Computed values

We ran LDA (VWN) on PbCdTe2 in P-4m2 and found that its calculated E_g is 0.42 eV. We ran DFT-PBE on CoPdNi2 in I4/mmm and found that its calculated E_g is 0.00 eV. When ordered WS1.5Te0.5 in P3m1 is calculated with GW (G0W0@PBEsol), the calculated direct gap E_g,dir is 1.527 eV. In the lab, Ga2O3 (monoclinic, C2/m) shows a band gap of 4.9 eV. We ran HSE06@PBE on gallium oxide in R-3 and found that its calculated E_g is 4.38 eV. In experiments on unstrained C (graphite, P63/mmc), the highest zone-centre phonon is 1588 cm⁻¹ (E1u infrared-active mode, infrared spectroscopy). We ran GFN1-xTB (tight binding) on graphite (C) in P63/mmc (+2% biaxial strain in the (0001) plane) (remark: without LO-TO splitting) and found that its highest phonon wavenumber at q = 0 (without LO–TO splitting) is 1306 cm-1. We ran PET-OMat-S (machine-learned potential) on ordered In0.25Ga0.75N in P3m1 and found that its lowest zone-center optical phonon frequency (negative if imaginary) is 78.97 cm-1. We ran DFT-r2SCAN on Na2Zn2O3 in P21/c (-2.4% biaxial strain in the (100) plane) and found that its longest Zn bond length in the first coordination shell is 2.015 angstrom. We ran CHGNet 0.3.0 (machine-learned potential) on CoSn in P63/mmc and found that its cell volume per atom is 16.9 Å^3/atom. We ran DFT-PBEsol on In2Fe2CSe in P4mm (-1.6% (001) biaxial strain) and found that its unit-cell edge length a is 3.514 angstrom, its c is 8.284 angstrom, its density is 7.019 g/cm3, its nearest-neighbor distance averaged over all atoms is 2.322 angstrom, its shortest In nearest-neighbour distance is 2.817 angstrom and its longest In bond length in the first coordination shell is 3.736 angstrom. When α-quartz silica (-1.2% (0001) biaxial strain) is calculated with DFT-PBEsol, the strain perpendicular to the (0001) plane is 0.215 %. When ordered Hf0.375Zr0.625Si in Pm is calculated with PET-MAD-S 1.6 (machine-learned potential), the lowest zone-center optical phonon frequency (negative if imaginary) is 95.97 cm-1. When In4AlPAs4 in Cm (-2% (010) biaxial strain) is calculated with DFT-PBEsol, the cell volume per atom is 25.8 Å^3/atom. In experiments on AlSb (F-43m), the highest zone-centre phonon is 319 cm⁻¹ (infrared reststrahlen reflectivity). We ran DFT-PBE on aluminum antimonide in F-43m (remark: without LO-TO splitting) and found that its highest phonon wavenumber at q = 0 (without LO–TO splitting) is 303 cm-1. We ran DFT-PBEsol on ordered NiGe0.5Si0.5 in Pmc21 (+2.4% (001) biaxial strain) and found that its longest Ni bond length in the first coordination shell is 2.825 angstrom and its strain perpendicular to the (001) plane is -2.018 %. We ran DFT-r2SCAN on Sc2InAl2N5 in C2/c and found that its energy difference ΔE with respect to the Imm2 arrangement having 37% dissimilar-atom pairs is 4.308 meV/atom. When SrSnCO in P3m1 is calculated with MACE-MPA-0 (machine-learned potential), the lowest zone-center optical phonon frequency (negative if imaginary) is 75.34 cm-1. Measurements on unstrained Fe5B2Si (tetragonal Cr5B3-type, I4/mcm) find a saturation moment per atom of 1.169 μB (powder, 10 K, M(H) magnetisation). We ran DFT-PBE on Fe5B2Si in I4/mcm (-2.4% biaxial strain in the (001) plane, other dimensions held) and found that its magnetic moment is 1.00 μB/atom. We ran PW91 on hafnium nitride in P63/mmc (uniaxial strain ∥ [0001]: +3.6%, transverse dimensions constant) (remark: doubtful) and found that its mean Fermi speed is 5.021 10⁵ m/s. We ran DFT (LDA) on Ru3Co in Cmmm and found that its spin polarization near the Fermi level is -14.44 %. When Bi3Sb in R3m (ε_biax = +1.5% in the (0001) plane, all other strains zero) is calculated with PBEsol+D3(BJ), the lowest zone-center optical phonon frequency (negative if imaginary) is 53.16 cm-1. Measurements on MgAl2S4 (Pnma) find a volume of 19.10 Å³/atom (diffraction). When spinel magnesium thioaluminate is calculated with revPBE, the cell volume per atom is 19.6 Å^3/atom. When ScNiZn in Cmcm is calculated with PET-OMat-S (machine-learned potential), the lowest zone-center optical phonon frequency (negative if imaginary) is 110.5 cm-1. We ran DFT-PBEsol on Cd2HgSe3 in P3m1 and found that its cell volume per atom is 28.5 Å^3/atom. We ran DFT-PBE on niobium arsenide in P63mc and found that its mean Fermi speed is 1.989 10⁵ m/s and its total energy with respect to the I41md structure is 779.0 meV/atom.